At the MACE-MPA-0+D3(BJ) (machine-learned potential) level, C4Cl4S3 (P-1, no. 2) (+0.75% biaxial strain in the (001) plane) (remark: doubtful: it relaxed to a cell whose proportions differ from the given one's by over 8%) shows a V/N of 22.6 Å³ per atom. Measurements on unstrained C4Cl4S3 (P-1) find a volume of 21.18 Å³/atom (180 K, diffraction). At the DFT (PBEsol) level, AlLiCu4 (C2/m, no. 12) (-1% uniaxial strain along [001]) shows a V/N of 11.9 Å³ per atom. According to DFT (r2SCAN), AuCaAs (P4/nmm, no. 129) has a V/N of 21.9 Å³ per atom. According to DFT (PBEsol), SrTiF6 (strontium hexafluorotitanate) (R-3m, no. 166) has a V/N of 12.9 Å³ per atom. At the SevenNet-l3i5 (machine-learned potential) level, PdTiGe (P-62m, no. 189) shows a V/N of 15.9 Å³ per atom. When it is measured, the volume is 15.52 Å³/atom (293 K, diffraction). According to PET-OMat-S (machine-learned potential), AgSbH6 (P4/mmm, no. 123) (P4/mmm order with 33% unlike pairs) has a V/N of 13.4 Å³ per atom. At the GFN1-xTB (tight binding) level, Nb15Co (Cmmm) (-1.6% uniaxial strain along [010]) shows a V/N of 18.4 Å³ per atom. According to HISS, Chevrel-phase Mo3Te4 (+1% uniaxial strain along [0001]) has a V/N of 25.7 Å³ per atom. As measured, unstrained Mo3Te4 (R-3) has a volume of 24.94 Å³/atom (293 K, diffraction).